First-principles data

* blue gold (AuIn<sub>2</sub>), under uniaxial strain of +1.6% in the [111] direction: DFT (r2SCAN) volume 23.8 Å³/atom; vs expt.: unstrained AuIn2 (Fm-3m): volume = 22.91 Å³/atom (diffraction)
* Se1 Sr4 Te3 (Cmmm): WC volume 34.6 Å³/atom
* BaScLiSSe2 (Cmcm), +1% biaxial strain in the (100) plane: DFT-PBEsol volume 22.8 Å³/atom
* Nb2 Ti1 (P6<sub>3</sub>/mmc): DFT-PBEsol volume 17.3 Å³/atom